DFT results

| Formula | Space group | System | Theory | Remark | Result | expt. |
|---|---|---|---|---|---|---|
| Ca3Mg2Cu2As4 | P-3m1 | - | LDA+SOC | - | ΔHf -0.91 eV/atom | - |
| ordered Hg0.75Zn0.25Te | Pm | - | DFT (PBEsol) | - | lowest zone-centre optic mode frequency (negative when imaginary) 16.01 cm^-1 | - |
| Ti4C2SnP | P-6m2 | - | AM05 | doubtful: it includes the strain energy of another functional's geometry | ΔHf -0.96 eV/atom | - |
| BaMgBiBr | R-3m | - | DFT-LDA | - | calculated smallest valence-to-conduction band gap at the same k-point 1.010 eV | - |
| ordered SnS1.5Te0.5 | Pm | - | rVV10 | - | mean atomic volume 26.6 A^3/atom | - |
| ordered CuGaS0.5Te1.5 | C2 | under biaxial strain of -1% in the (001) plane | PET-MAD-S 1.6 (machine-learned potential) | - | mean atomic volume 24.7 A^3/atom | - |
| Co2AgAl | P3m1 | - | EAM (force field) | without LO-TO splitting | highest-frequency Γ mode without LO–TO splitting 294 cm^-1 | - |
| WTa2Ru5 | Fmm2 | - | HSE06 hybrid DFT | - | calculated VBM–CBM gap 0.00 eV | - |
| TaMo3N4 | P-3m1 | - | r2SCAN+SOC | - | DOS near EF (about ±0.2 eV) 0.347 states/eV per atom | - |
| ordered In0.5Ga0.25Al0.25P | P3m1 | - | PBEsol+SOC | - | mean atomic volume 22.8 A^3/atom | - |
| ordered Ge3.5Si2.5C | R3m | - | optPBE-vdW | - | ΔHf 0.35 eV/atom | - |
| La2RuSe | P4/mmm | - | HSE06 hybrid DFT | - | DOS near EF (about ±0.2 eV) 0.308 states/eV per atom; G_VRH 31.19 GPa; Young's modulus (Voigt–Reuss–Hill average) 81.37 GPa; elastic stiffness coefficient c11 90.78 GPa; elastic stiffness coefficient c12 69.84 GPa; elastic stiffness coefficient c13 33.93 GPa | - |
| ordered LiCaBr0.5Cl2.5 | P1 | - | HSE06 hybrid DFT | - | lowest zone-centre optic mode frequency (negative when imaginary) 47.20 cm^-1 | - |
| NbMoPt6 | P-6m2 | - | HSE06 hybrid DFT | - | calculated VBM–CBM gap 0.00 eV | - |
| TiHfZr2 | Cmmm | - | PET-MAD-S 1.6 (machine-learned potential) | - | G_VRH 22.08 GPa; Young's modulus (Voigt–Reuss–Hill average) 60.45 GPa; Poisson's ratio (Hill) 0.369; polycrystalline longitudinal elastic wave velocity vl 3.704 km s⁻¹; transverse acoustic velocity vT in polycrystalline form 1.687 km s⁻¹; ΘD (elastic) 202.4 K | - |
| SnSb2Te4 | R-3m | - | r2SCAN+rVV10 | - | calculated VBM–CBM gap 0.40 eV | - |
| anhydrite (CaSO4) | Cmcm | +0.8% uniaxial strain along [100] | LC-ωPBE | - | calculated smallest valence-to-conduction band gap at the same k-point 14.36 eV | - |
| BeCuAuSiSe4 | I-4 | - | DFT (PBEsol) | - | mean atomic volume 20.5 A^3/atom | - |
| Ge2N2O | Cmc2_1 | under biaxial strain of +0.8% in the (001) plane | DFT (PBEsol) | - | calculated VBM–CBM gap 2.68 eV | - |
| Sr2CN2BrI | Cm | - | HSE06 hybrid DFT | - | calculated smallest valence-to-conduction band gap at the same k-point 5.379 eV | - |
| beta-GaN | - | shear strain of +3.6% between the [110] and [001] directions | Stillinger-Weber (force field) | - | energy relative to the unstrained structure 5.696 meV/atom; σ_shear 4.410 GPa | - |
| GaS | R-3m | - | GW (G0W0@HSE06) | - | calculated smallest valence-to-conduction band gap at the same k-point 3.200 eV | GaS (3-layer polytype, R-3m): band gap = 2.55 eV (film, room-temperature photoluminescence) |
| K2AlH5 | P4/mmm | - | DFT (PBEsol) | - | elastic stiffness coefficient c13 11.18 GPa; elastic stiffness coefficient c33 67.07 GPa; elastic stiffness coefficient c44 16.79 GPa; Poisson's ratio (Hill) 0.206; polycrystalline longitudinal elastic wave velocity vl 5.304 km s⁻¹; transverse acoustic velocity vT in polycrystalline form 3.228 km s⁻¹ | - |
| LaYTl2S4 | P2/m | - | DFT (PBEsol) | - | transverse acoustic velocity vT in polycrystalline form 2.073 km s⁻¹; ΘD (elastic) 230.4 K | - |
| ordered In0.5Al0.5P0.25As0.75 | R3m | shear strain of +2.25% between the [1-100] and [11-20] directions | r2SCAN meta-GGA | - | energy relative to the unstrained structure 1.605 meV/atom; σ_shear 0.916 GPa | - |
| MoVB4 | P6/mmm | - | DFT (PBEsol) | - | lowest zone-centre optic mode frequency (negative when imaginary) 105.5 cm^-1; phonon-limited basal-plane resistivity at 300 K 24.28 μΩ-cm; phonon-limited resistivity along the c axis at 300 K 20.21 μΩ-cm; electron-phonon mass enhancement parameter λ 0.977; electron mean free path at 300 K 3.284 nm | - |
| TiNi5Al4 | P4/mmm | - | r2SCAN+rVV10 | - | ΔHf -0.61 eV/atom | - |
| RuCuAl | P-3m1 | - | HSE12 | - | mean atomic volume 12.8 A^3/atom | - |
| CuF3 | R-3c | under biaxial strain of -1.2% in the (10-10) plane | WC | - | lowest zone-centre optic mode frequency (negative when imaginary) 152.4 cm^-1 | - |
| V2MoS5Te | P3m1 | - | PBEsol+SOC | - | calculated VBM–CBM gap 0.00 eV | - |
| HfGa3 | Fmmm | - | r2SCAN+SOC | - | mean atomic volume 16.8 A^3/atom | HfGa3 (I4/mmm): volume = 17.01 Å³/atom (diffraction) |
| Ba2SeH2 | I4/mmm | +1% biaxial strain in the (100) plane | r2SCAN meta-GGA | - | lowest zone-centre optic mode frequency (negative when imaginary) 70.08 cm^-1 | - |